HSE06+D3 run on SnF2 [Fdd2] finished: ΔEf = -2.2 eV per atom; vs experiment: SnF2 (C2/c): formation enthalpy -672.1 kJ/mol (at 298 K, by solution calorimetry)
r2SCAN meta-GGA run on V2MoSi6 [C222] finished: ΔEf = -0.5 eV per atom
r2SCAN meta-GGA run on ScVRe [Imma], nonmagnetic calculation finished: ΔEf = -0.2 eV per atom
r2SCAN meta-GGA run on SrPd2AuZn2 [Cmmm] finished: ΔEf = -0.6 eV per atom